First-principles data

Task: estimate the PW91 result for Ni2AlAs (space group Pmc21) (+2% biaxial strain in the (100) plane).
Answer: average volume per atom 13.9 Å^3/atom

Q: What does rVV10 give for NbSiC₂ (space group P6₃mc) (at 16 GPa)?
A: The average volume per atom is 11.7 Å^3/atom.

Q: What does PET-MAD-S 1.6 (machine-learned potential) give for Pb11Bi (space group Pmm2) (+1.6% uniaxial strain along [001])?
A: The average volume per atom is 31.6 Å^3/atom.

Q: What does MACE-MPA-0 (machine-learned potential) give for Mn₃AlGe (space group Pm-3m) (at 10 GPa)?
A: The average volume per atom is 16.5 Å^3/atom.

Task: estimate the PET-OMAD-S (machine-learned potential) result for AuSbBr₄ (space group P2/m) (at 1 GPa).
Answer: average volume per atom 29.5 Å^3/atom

Task: estimate the PET-OMat-S (machine-learned potential) result for CsLuScCAs (space group Pmm2).
Answer: average volume per atom 31.2 Å^3/atom

Task: estimate the DFT-PBEsol result for hexagonal hafnium diboride (at 12 GPa).
Answer: average volume per atom 9.4 Å^3/atom
When HfB2 (P6/mmm) at ambient pressure is measured, the volume is 9.90 Å³/atom (diffraction).

Task: estimate the DFT-PBE result for Si₃Ge₂C₃ (space group Cmm2) (under biaxial strain of +0.75% in the (001) plane).
Answer: average volume per atom 13.7 Å^3/atom